Simulation summary

- HfNbO4 (space group No. 115): BLYP D(E) averaged from about 0.2 eV below to about 0.2 eV above EF 0.660 states/eV per atom
- CoAg3 (space group Cmmm): vdW-DF-C09 D(E) averaged from about 0.2 eV below to about 0.2 eV above EF 0.836 states/eV per atom, mean Fermi speed 3.830 10⁵ m/s, spin polarization P close to the Fermi level -65.43 %, largest local spin magnetic moment μ_spin 1.722 μB
- Ni3Co3Sn2 (space group Pmm2): DFT (PBEsol) D(E) averaged from about 0.2 eV below to about 0.2 eV above EF 1.331 states/eV per atom, spin polarization P close to the Fermi level -60.97 %, largest local spin magnetic moment μ_spin 1.211 μB
- Pb2ZrRuO6 (space group I4/m): DFT (PBEsol) D(E) averaged from about 0.2 eV below to about 0.2 eV above EF 0.298 states/eV per atom, spin polarization P close to the Fermi level -91.49 %, largest local spin magnetic moment μ_spin 1.053 μB
- La3Ni2B2N3 (space group I4/mmm), +2.4% biaxial strain in the (001) plane, other dimensions held: DFT (PBEsol) D(E) averaged from about 0.2 eV below to about 0.2 eV above EF 0.362 states/eV per atom, strain energy Es 15.81 meV/atom, average in-plane stress (σxx + σyy)/2 (tensile > 0) 7.326 GPa
- Ni6InAs (space group P4/mmm), +2.4% biaxial strain in the (100) plane: DFT (PBE) (remark: doubtful) D(E) averaged from about 0.2 eV below to about 0.2 eV above EF 0.639 states/eV per atom
- CaRuO2Se (space group No. 123), at p = 10 GPa: DFT (r2SCAN) D(E) averaged from about 0.2 eV below to about 0.2 eV above EF 0.585 states/eV per atom
- ZrTa2Si6 (space group C222): DFT (PBE) D(E) averaged from about 0.2 eV below to about 0.2 eV above EF 0.228 states/eV per atom
- CdZnO2 (space group No. 123): DFT (LDA) D(E) averaged from about 0.2 eV below to about 0.2 eV above EF 0.082 states/eV per atom
- Ge3Sn (space group No. 186): DFT (PBE) (remark: doubtful) D(E) averaged from about 0.2 eV below to about 0.2 eV above EF 0.062 states/eV per atom
- L12 Fe3Pd (space group No. 221): RPBE D(E) averaged from about 0.2 eV below to about 0.2 eV above EF 1.128 states/eV per atom, mean Fermi speed 3.050 10⁵ m/s, spin polarization P close to the Fermi level -73.07 %, largest local spin magnetic moment μ_spin 2.753 μB
- B2 MgAg (space group No. 221): DFT (PBEsol) D(E) averaged from about 0.2 eV below to about 0.2 eV above EF 0.285 states/eV per atom, mean Fermi speed 12.87 10⁵ m/s, G_Hill 30.94 GPa, E_VRH 81.32 GPa, elastic modulus C11 89.52 GPa, elastic modulus C12 64.66 GPa; vs experiment: C11 85.35 GPa (beta', single crystal, 200 K), C12 56.4 GPa (at 300 K, by ultrasonic pulse-echo, on a single crystal)
- Rh2Bi (space group No. 225): rSCAN D(E) averaged from about 0.2 eV below to about 0.2 eV above EF 0.477 states/eV per atom, mean Fermi speed 6.272 10⁵ m/s
- LiAg2O6 (space group P321): DFT (PBEsol) D(E) averaged from about 0.2 eV below to about 0.2 eV above EF 0.805 states/eV per atom
- MgAgB2 (space group No. 187), at p = 6 GPa: DFT (PBE) D(E) averaged from about 0.2 eV below to about 0.2 eV above EF 0.285 states/eV per atom, mean Fermi speed 7.791 10⁵ m/s
- Al (space group Fm-3m): DFT (PBEsol) D(E) averaged from about 0.2 eV below to about 0.2 eV above EF 0.390 states/eV per atom, mean Fermi speed 15.02 10⁵ m/s
- AgNiSn2 (space group No. 164): revTPSS D(E) averaged from about 0.2 eV below to about 0.2 eV above EF 0.428 states/eV per atom, mean Fermi speed 7.800 10⁵ m/s
- Ni2GeSi (space group No. 4): DFT (PBEsol) D(E) averaged from about 0.2 eV below to about 0.2 eV above EF 0.357 states/eV per atom
- Sr2Fe2OS2F2 (space group No. 139): revTPSS D(E) averaged from about 0.2 eV below to about 0.2 eV above EF 0.323 states/eV per atom, spin polarization P close to the Fermi level -53.56 %, largest local spin magnetic moment μ_spin 3.445 μB; vs experiment: ordered moment 3.3 μB (for Fe, give or take 0.1, taking the structure to be a non-collinear two-k one, at 12 to 20 K, by neutron diffraction, on a powder)
- L12 AuAg3: AM05 (remark: doubtful) D(E) averaged from about 0.2 eV below to about 0.2 eV above EF 0.261 states/eV per atom
- D022 niobium trialuminide: rSCAN D(E) averaged from about 0.2 eV below to about 0.2 eV above EF 0.111 states/eV per atom
- Ru (ruthenium): DFT (LDA) D(E) averaged from about 0.2 eV below to about 0.2 eV above EF 0.747 states/eV per atom, mean Fermi speed 7.164 10⁵ m/s
- Rb2ZnPtCl6 (space group No. 164): DFT (LDA) (remark: doubtful: a missing or small moment may come from starting with too little spin, or none) D(E) averaged from about 0.2 eV below to about 0.2 eV above EF 0.724 states/eV per atom
- Al2NP (space group No. 164): PW91 D(E) averaged from about 0.2 eV below to about 0.2 eV above EF 0.207 states/eV per atom
- AuSn2 (space group No. 225): DFT (r2SCAN) D(E) averaged from about 0.2 eV below to about 0.2 eV above EF 0.506 states/eV per atom
- Pt2Ru2GeSi3 (space group No. 6): PW91 (remark: doubtful) D(E) averaged from about 0.2 eV below to about 0.2 eV above EF 0.114 states/eV per atom
- TaN (tantalum nitride) (space group No. 189), (0001) in-plane biaxial strain of +3%: DFT (PBE) (remark: doubtful) D(E) averaged from about 0.2 eV below to about 0.2 eV above EF 0.103 states/eV per atom
- Ti2CuAl (space group No. 65), uniaxial [100] strain of +1.2%: DFT (PBE) D(E) averaged from about 0.2 eV below to about 0.2 eV above EF 1.071 states/eV per atom, mean Fermi speed 2.905 10⁵ m/s, strain energy Es 0.656 meV/atom, longitudinal stress in uniaxial tension (+) or compression (−) 1.014 GPa
- MnPTe3 (space group No. 12): rev-vdW-DF2 D(E) averaged from about 0.2 eV below to about 0.2 eV above EF 0.444 states/eV per atom, largest local spin magnetic moment μ_spin 2.450 μB
- HfSi3C2Ge2 (space group No. 156): DFT (PBE) D(E) averaged from about 0.2 eV below to about 0.2 eV above EF 0.336 states/eV per atom
- V3PtSi4 (space group No. 6): DFT (PBE) D(E) averaged from about 0.2 eV below to about 0.2 eV above EF 0.851 states/eV per atom, spin polarization P close to the Fermi level 8.14 %, largest local spin magnetic moment μ_spin 0.486 μB
- Ti2Nb3Mo3 (space group No. 25), under biaxial strain of +2.4% in the (010) plane, other dimensions fixed: rev-vdW-DF2 D(E) averaged from about 0.2 eV below to about 0.2 eV above EF 1.323 states/eV per atom